Simulation summary

RPBE run on filled skutterudite CeFe4P12 (Im-3) finished: bulk elastic modulus = 151 GPa [lab value: bulk modulus = 162 GPa (filled skutterudite, high-pressure X-ray diffraction)]
SCAN run on CeOs4P12 (Im-3) finished: isotropic shear modulus = 136 GPa, isotropic Young's modulus = 331 GPa, isotropic transverse contraction ratio = 0.217, elastic stiffness constant C11 = 380 GPa, elastic stiffness constant C12 = 102 GPa, elastic stiffness constant C13 = 102 GPa
LAK run on NaCl-type barium sulfide finished: elastic stiffness constant C33 = 99.4 GPa, elastic stiffness constant C44 = 20.1 GPa, elastic stiffness constant C66 = 20.1 GPa
r²SCAN+D3 run on orthorhombic magnesium orthoborate (Pnnm, No. 58) finished: a-axis lattice constant = 4.486 Å, cell length b = 5.364 Å, length of lattice vector c = 8.375 Å [lab value: a = 4.497, b = 5.398, c = 8.416 Å (diffraction, on the paper's own axes)]
BEEF-vdW run on LiN3 (C2/m) finished: a-axis lattice constant = 5.741 Å, cell length b = 3.363 Å, length of lattice vector c = 5.068 Å, β angle = 109.11 degrees [lab value: a = 5.627, b = 3.319, c = 4.979 Å (on the paper's own axes)]
AM05 run on orthorhombic strontium tetraborate (Pmn2_1, No. 31) finished: cell volume per atom = 8 Å³ per atom [lab value: volume = 8.37 Å³/atom (diffraction)]
HSE06+D3 run on hexagonal Co3YB2 (P6/mmm, No. 191) finished: a-axis lattice constant = 5.015 Å, length of lattice vector c = 2.902 Å [lab value: a = 5.051 Å (298 K)]
PBE run on wolframite-type magnesium molybdate finished: cell volume per atom = 11 Å³ per atom [lab value: MgMoO4 (C2/m): volume = 13.23 Å³/atom (293 K, diffraction)]
optB86b-vdW run on chalcopyrite copper indium diselenide (I-42d, No. 122) finished: sound velocity, longitudinal = 3.89 km s⁻¹, speed of sound (shear) = 1.90 km s⁻¹, ΘD = 215 K [lab value: longitudinal speed of sound = 3.77 km/s (diamond-like, literature experiment), transverse speed of sound = 1.982 km/s (polycrystal, 295 K, ultrasonic pulse-echo), Debye temperature = 222 K (chalcopyrite, calorimetric, 0 K value, low-temperature specific heat)]
G0W0 from r²SCAN+U run on FeO (Fm-3m), on the r2SCAN+U structure finished: calculated minimum direct band gap = 2.31 eV
MS2 run on tetragonal NiLaO2 (P4/mmm, No. 123) finished: bulk elastic modulus = 161 GPa
PBE run on orthorhombic gadolinium scandate finished: heat of formation = -3.5 eV atom⁻¹